Calculated properties

Q: What does MACE-MPA-0 (machine-learned potential) give for tetragonal WGe2 (I4/mmm) (+1.2% biaxial strain in the (110) plane)?
A: The volume is 15.8 Å³/atom.

Q: What does DFT (PBEsol) give for triclinic NaLiInGaS4 (P1)?
A: The volume is 23.5 Å³/atom.

Task: estimate the rVV10 result for hexagonal Sb2Te (-3% uniaxial strain along [11-20]).
Answer: volume 33.6 Å³/atom

Q: What does MACE-MPA-0 (machine-learned potential) give for hexagonal YbPt5 (P6/mmm) (+2.4% uniaxial strain along [0001])?
A: The volume is 18.6 Å³/atom.

Q: What does SevenNet-l3i5 (machine-learned potential) give for trigonal IrRu (P-3m1)?
A: The volume is 14.2 Å³/atom.

Q: What does r2SCAN meta-GGA give for VMo8 (I4/mmm) (+2.4% biaxial strain in the (001) plane)?
A: The volume is 15.9 Å³/atom.

Task: estimate the SevenNet-0 (machine-learned potential) result for Ti2CoVSi2 (R3m).
Answer: volume 14.2 Å³/atom

Task: estimate the DFT (PBEsol) result for orthorhombic MgCd3Se2Te2 (Cmm2).
Answer: volume 30.5 Å³/atom

Task: estimate the r2SCAN meta-GGA result for rhombohedral ZnGaSbS (R3m).
Answer: volume 24.5 Å³/atom

Q: What does r2SCAN+D3(BJ) give for ZrSe2O6 (P-3m1) (-1.5% biaxial strain in the (0001) plane)?
A: The volume is 15.6 Å³/atom.

Task: estimate the PET-OMat-S (machine-learned potential) result for cubic Pt7Co (Fm-3m).
Answer: volume 15.2 Å³/atom

Q: What does SevenNet-l3i5+D3(BJ) (machine-learned potential) give for NaScSn2O6 (R3)?
A: The volume is 12.2 Å³/atom.

Q: What does DFT (PBEsol) give for cubic ScPb2TaO6 (Fm-3m) (at 6 GPa)?
A: The volume is 12.9 Å³/atom.

Q: What does HSE06 hybrid DFT give for orthorhombic ZrTi2MoZn2 (Cmmm) (+1.5% uniaxial strain along [001])?
A: The volume is 16.7 Å³/atom.

Task: estimate the HSE06+D3 result for C7H5N (Pc).
Answer: volume 10.6 Å³/atom
As measured, it has a volume of 10.72 Å³/atom (135 K, diffraction).

Task: estimate the PET-OMat-S (machine-learned potential) result for tetragonal VNi8 (I4/mmm).
Answer: volume 10.9 Å³/atom

Q: What does DFT (PBEsol) give for orthorhombic Cs2PdF3Br (Amm2)?
A: The volume is 25.6 Å³/atom.

Q: What does DFT (PBEsol) give for Heusler Ni2CuSn (-0.75% uniaxial strain along [001])?
A: The volume is 12.8 Å³/atom.
Measurements on unstrained Ni2CuSn (Fm-3m) find a volume of 13.05 Å³/atom (diffraction).

Q: What does PET-OMat-S (machine-learned potential) give for cubic V6CrGe (Pm-3)?
A: The volume is 13.3 Å³/atom.

Task: estimate the DFT (PBEsol) result for tetragonal TiCo8 (I4/mmm).
Answer: volume 10.7 Å³/atom

Q: What does r2SCAN+rVV10 give for CoRu2Au (P4/mmm) (remark: doubtful)?
A: The volume is 14.2 Å³/atom.

Task: estimate the GFN1-xTB (tight binding) result for In4NP2As (Pm) (-1% biaxial strain in the (100) plane).
Answer: volume 24.0 Å³/atom

Task: estimate the MACE-MPA-0 (machine-learned potential) result for cubic MnAl12 (Im-3) (+1.5% biaxial strain in the (001) plane).
Answer: volume 16.0 Å³/atom

Q: What does r2SCAN meta-GGA give for rock-salt GaTe?
A: The volume is 24.9 Å³/atom.
Experimentally, GaTe (C2/m) has a volume of 29.94 Å³/atom (diffraction).

Task: estimate the r2SCAN+D3(BJ) result for orthorhombic CH3GeNO (Pnma) (at 4 GPa).
Answer: volume 10.1 Å³/atom

Q: What does r2SCAN+D3(BJ) give for C6H2Br2N2O (P212121) (at 1 GPa)?
A: The volume is 13.1 Å³/atom.
When C6H2Br2N2O (P212121) at ambient pressure is measured, the volume is 13.87 Å³/atom (200 K, diffraction).

Q: What does r2SCAN+D3(BJ)-ATM+SOC give for C4H20B4I2N2O6 (P-1) (at 3 GPa)?
A: The volume is 8.8 Å³/atom.

Q: What does PBEsol+D3(BJ) give for AlAsSiS (P3m1) (+1% biaxial strain in the (0001) plane)?
A: The volume is 21.4 Å³/atom.

Task: estimate the rev-vdW-DF2 result for trigonal Zr4S2Se5Te (P3m1).
Answer: volume 25.0 Å³/atom

Task: estimate the r2SCAN meta-GGA result for trigonal Mg2Y3Sn (P-3m1).
Answer: volume 26.7 Å³/atom

Task: estimate the DFT (PBEsol) result for B20 CrGe (P213) (-2% biaxial strain in the (001) plane).
Answer: volume 12.7 Å³/atom

Q: What does SCAN+rVV10 give for hexagonal SrAu5 (P6/mmm)?
A: The volume is 20.6 Å³/atom.
In experiments on SrAu5 (P6/mmm), the volume is 21.10 Å³/atom (diffraction).